Calculated properties

PBEsol predicts that the Cu-Y-Sn compound CuYSn (space group No. 186) has a lattice parameter a of 4.478 Å, a unit-cell edge length c of 7.185 Å, a ρ_calc of 7.217 g/cc and a mean nearest-neighbour (NN) spacing of 2.740 Å. Experiment gives it a = 4.513, c = 7.274 Å (powder and single-crystal XRD). r2SCAN predicts that Cu₂HgSnSe₂Te₂ (space group No. 42) (+0.5% strain applied along the [010] axis) has a lattice parameter a of 8.623 Å, a cell length b of 8.601 Å, a unit-cell edge length c of 11.86 Å, a ρ_calc of 6.489 g/cc, a mean nearest-neighbour (NN) spacing of 2.534 Å and a minimum first-shell distance around Cu of 2.449 Å.